Formula & Space group & Case & Method & Computed VBM–CBM gap [eV] & measured \\
\hline
CdZn$_4$S$_5$ & R3m & - & DD-r2SCANH with spin-orbit coupling & 3.22 & CdZn4S5 (alloy, F-43m): band gap = 3.25 eV (film, 190 nm, optical absorption) \\
Bi$_{16}$SiO$_{19}$(SO$_3$)$_7$ & P1 & - & G0W0 with spin-orbit coupling & 3.56 & - \\
ZnMo$_2$O$_4$ & Ima2 & - & r2SCAN meta-GGA & 0.00 & - \\
wurtzite BeO & P63mc & start: r²SCAN & GW (G₀W₀@r2SCAN) & 11.18 & band gap = 10.59 eV (ground-state structure, not zinc-blende) \\
Gd$_{15}$AcBi$_{16}$O$_{48}$ & R3 & - & r2SCAN meta-GGA & 3.09 & - \\
Cd$_2$P$_2$Se$_6$ & R$\bar{3}$ & - & G0W0 with spin-orbit coupling & 2.39 & band gap = 2.28 eV (rhombohedral) \\
PtW$_7$Se$_{16}$ & P1 & - & HSE06 hybrid DFT & 0.67 & - \\
C$_4$H$_4$N$_8$ & P2$_1$/c & - & HSE06 hybrid DFT & 3.29 & - \\
BaPd(SeO$_3$)$_2$ & C2/c & - & HSE06 hybrid DFT & 3.45 & band gap = 2.15 eV (powder, diffuse reflectance absorption edge) \\
LaAg$_5$F$_8$ & I$\bar{4}$m2 & - & r2SCANh & 2.24 & - \\
MnMo2S4 & C2/m & - & HSE06 hybrid DFT & 1.02 & - \\
Li$_4$SrP$_2$ & R$\bar{3}$m & - & HSE06 hybrid DFT & 1.65 & - \\
sulvanite-type Cu$_3$TaS$_4$ & - & - & HSE06 hybrid DFT & 2.91 & band gap = 2.75 eV (sulvanite) \\
BaTi5O11 & P21/c & - & HSE06 hybrid DFT & 4.29 & - \\
Hf$_4$CuSi$_3$ & Pmm2 & - & r2SCAN+rVV10 & 0.00 & - \\
Zn$_{11}$ZrMo$_{12}$O$_{48}$ & C2 & - & r2SCANh & 0.88 & - \\
Ba$_6$YCr(BO$_3$)$_6$ & R$\bar{3}$ & - & HSE06 hybrid DFT & 5.35 & - \\
FeSi-type OsSi & - & - & HSE06 hybrid DFT & 1.13 & band gap = 0.34 eV (cubic) \\
In2AlN3 & Cmc21 & - & HSE06 hybrid DFT & 2.07 & - \\
Li$_2$CdGeO$_4$ & Pmn2$_1$ & - & HSE06 hybrid DFT & 4.22 & - \\
Tl2MgSnS4 & I-42m & - & HSE06 hybrid DFT & 1.45 & - \\
Zn$_4$SeS$_3$ & R3m & - & r2SCAN meta-GGA & 2.14 & - \\
NaGaSe$_2$ & Pna2$_1$ & - & HSE06 hybrid DFT & 2.92 & - \\
CdZn$_3$O$_4$ & P3m1 & - & r2SCAN meta-GGA & 0.59 & CdZn3O4 (alloy, P63mc): band gap = 2.46 eV (film, near-band-edge luminescence) \\